Simulation summary

r2SCAN+rVV10 run on Hg7Cd24PdTe32 [Cmm2] finished: compression modulus = 43 GPa
r2SCAN+rVV10 run on orthorhombic SiS2 finished: compression modulus = 17 GPa
r2SCAN run on La8MgHf15Ir16 [P-4m2] finished: compression modulus = 133 GPa
r2SCAN run on NdOs2GeC [Cmcm] finished: compression modulus = 200 GPa
r2SCAN run on Co4Ta2O9 [P-3c1] finished: compression modulus = 182 GPa [expt.: bulk modulus = 170.6 GPa (equation-of-state fit to high-pressure cell volumes)]
r2SCAN run on Mo24InSi7 [Im-3] finished: compression modulus = 259 GPa
r2SCAN run on Er2Co2Sn [Cmmm] finished: compression modulus = 86 GPa
r2SCAN run on cubic Na2WO4 finished: compression modulus = 60 GPa
r2SCAN+rVV10 run on Y3PtO [Cmcm] finished: compression modulus = 101 GPa
r2SCAN+rVV10 run on SrPb2Bi [P4/mmm] finished: compression modulus = 43 GPa
r2SCAN run on Fe4Co5 [I4/mmm] finished: compression modulus = 202 GPa
r2SCAN+rVV10 run on O3-type NaCrS2 finished: compression modulus = 68 GPa
LDA run on Sc5O2 [C2/c] finished: compression modulus = 111 GPa
r2SCAN+rVV10 run on BaCu2BiSb [P4/nmm] finished: compression modulus = 63 GPa
r2SCAN+rVV10 run on Zr3AlO [Pm-3m] finished: compression modulus = 145 GPa
r2SCAN+rVV10 run on LiGaO2 [Pna2_1] finished: compression modulus = 98 GPa
r2SCAN run on Mo15Se19 [P6_3/m] finished: compression modulus = 36 GPa
r2SCAN+rVV10 run on Sr2AuP [R-3m] finished: compression modulus = 36 GPa
r2SCAN run on TiV2O7 [Pa-3] finished: compression modulus = 68 GPa
r2SCAN run on Pd6Ag5Sb [Immm] finished: compression modulus = 133 GPa
r2SCAN+rVV10 run on RaAl2O4 [P6_322] finished: compression modulus = 96 GPa
PBEsol run on TbTa2Os2 [I4/mmm] finished: compression modulus = 190 GPa
r2SCAN run on Nb3Te [P4/nmm] finished: compression modulus = 59 GPa
r2SCAN+rVV10 run on Zr5Te4 [I4/m] finished: compression modulus = 76 GPa